First-principles data

Within r²SCAN0, thortveitite (Sc2Si2O7) (space group C2/m) is found to have an average volume per atom of 11.3 Å^3/atom. Experimentally, it has a volume of 11.47 Å³/atom (diffraction).